{"compound": "Sc₂O₂Se", "space_group": "P3̄m1", "method": "HSE06", "lowest optical phonon at the zone centre (negative if imaginary) [cm⁻¹]": 148.7}
{"compound": "chalcopyrite copper gallium telluride", "space_group": "I4̄2d", "experimental value": "formation enthalpy = -168.2 kJ/mol", "method": "AM05", "formation energy [eV/atom]": -0.17}
{"compound": "MoW₂Nb₂C₅", "space_group": "P3m1", "method": "PBEsol", "volume [Å³/atom]": 10.6}
{"compound": "MoMgF₆", "space_group": "R3̄", "method": "HSE06", "formation energy [eV/atom]": -3.04}
{"compound": "HfCaN₂", "space_group": "R3̄m", "method": "r2SCAN", "lowest optical phonon at the zone centre (negative if imaginary) [cm⁻¹]": 133.3}
{"compound": "BiBaAsB₂O₇", "space_group": "R3", "method": "PBEsol", "formation energy [eV/atom]": -2.13}
{"compound": "ordered BaZr₀.₅Ti₀.₅S₃", "space_group": "Fm3̄m", "method": "LDA", "calculated band gap [eV]": 0.00}
{"compound": "ordered AuScSe₀.₅S₁.₅", "space_group": "Cm", "method": "WC", "hole mass (harmonic mean over directions) [m_e]": 0.792}
{"compound": "Nb2CrCN2", "space_group": "Pm", "method": "HISS", "volume [Å³/atom]": 9.9}
{"compound": "ordered Zr₀.₅Ti₀.₅Te₂", "space_group": "C2/m", "system": "at a pressure of 2 GPa", "method": "LDA", "calculated band gap [eV]": 0.00}
{"compound": "CsRbBi2F8", "space_group": "C2", "method": "LDA", "calculated band gap [eV]": 4.45}
{"compound": "Au₃Y₂Si", "space_group": "R3̄m", "method": "LDA", "volume [Å³/atom]": 19.0}
{"compound": "InMgCa", "space_group": "P4/nmm", "system": "at a pressure of 2 GPa", "method": "HSE06", "lowest optical phonon at the zone centre (negative if imaginary) [cm⁻¹]": 76.13}
{"compound": "brownmillerite barium indate", "system": "(001)-plane biaxial strain: +2%, cell clamped out of plane", "method": "PBEsol", "lowest optical phonon at the zone centre (negative if imaginary) [cm⁻¹]": 73.99}
{"compound": "trigonal selenium", "system": "-2.25% (101̄0) biaxial strain", "method": "rVV10", "lowest optical phonon at the zone centre (negative if imaginary) [cm⁻¹]": 117.0}
{"compound": "GaZn₂AgSe₄", "space_group": "I4̄2m", "method": "optB88-vdW", "calculated band gap [eV]": 0.67}
{"compound": "ZrNaAsO₅", "space_group": "C2/c", "method": "HSE06", "elastic Debye temperature [K]": 420.1}
{"compound": "aluminum oxychloride", "space_group": "Pmmn", "experimental value": "volume = 16.71 Å³/atom (diffraction)", "method": "HSE06+D3(BJ)", "volume [Å³/atom]": 14.4}
{"compound": "C₂F₆O₃", "space_group": "P1̄", "system": "at a pressure of 1.5 GPa", "experimental value": "C2F6O3 (P-1) at ambient pressure: volume = 12.73 Å³/atom (diffraction)", "method": "HSE06+D3(BJ)", "volume [Å³/atom]": 11.5}
{"compound": "InAgCa₂Se₄", "space_group": "I4̄2m", "method": "PBEsol", "calculated band gap [eV]": 1.25}
{"compound": "Sr2ScRuO6", "space_group": "Fm-3m", "system": "on the lattice of Ba2ScRuO6", "method": "PBEsol", "lowest optical phonon at the zone centre (negative if imaginary) [cm⁻¹]": -111.6}
{"compound": "MoRu2", "space_group": "C2/c", "method": "PBEsol", "mean distance from the Ru site to its 12 nearest neighbours [Å]": 2.704}
{"compound": "wurtzite-stannite Cu₂MgSiS₄", "system": "-3.6% (010) biaxial strain", "method": "SevenNet-l3i5 (machine-learned potential)", "energy relative to the unstrained cell [meV/atom]": 17.20, "mean in-plane stress, positive in tension [GPa]": -3.978}
{"compound": "ruthenium", "system": "+1.5% [112̄0] uniaxial strain", "method": "r2SCAN", "lowest optical phonon at the zone centre (negative if imaginary) [cm⁻¹]": 194.6}